Formula, Symmetry, Case, Theory, Remark, Result, expt.
Mg5S3SeTe, Imm2, +6.75% shear strain between [100] and [010], DFT-LDA, -, calculated smallest direct gap 1.930 eV, -
Ba2N, P4/nmm, -, optPBE-vdW, without LO-TO splitting, highest zone-center phonon frequency 473 cm-1, -
Ga₂Al₂N₃P, P3m1, lattice parameters set to In₂Al₂N₃P values, HSE, -, density of states within about 0.2 eV of the Fermi level 0.051 states/eV per atom, -
Lu₄InGaN₆, P2/m, -, r²SCAN, -, volume 12.6 Å³/atom, -
YbMn2Sb2, P-3m1, -, GGA-PBEsol, doubtful, lattice constant c 7.119 Å, "a = 4.522, c = 7.439 Å (diffraction)"
Ag₂HgSnS₃Se, Cm, -1% strain applied along the [010] axis, HSE, -, calculated band gap 0.87 eV, -
FeAs2, Pnnm, -, r²SCAN, -, volume 15.0 Å³/atom, volume 15.24 Å³/atom (diffraction)
BaCu2Al, R-3m, "+2.25% uniaxial strain along [0001], other dimensions held", HSE, -, lowest optical phonon at the zone centre (negative if imaginary) 49.35 cm⁻¹, -
SrZnCuGe2, I-4m2, -, optB88-vdW, -, formation energy -0.42 eV/atom, -
ZnIn4N4S, R3m, +1% biaxial strain in the (0001) plane, PET-OMAD-S (machine-learned potential), -, volume 16.4 Å³/atom, -
Na₄PdPtSe₄, Cm, -, GGA-PBEsol, doubtful, mean electronic relative permittivity 8.224; long-wavelength refractive index (mean over directions) 2.868, -
RbMg4P2As, P4/mmm, -, sX-LDA, -, volume 23.5 Å³/atom, -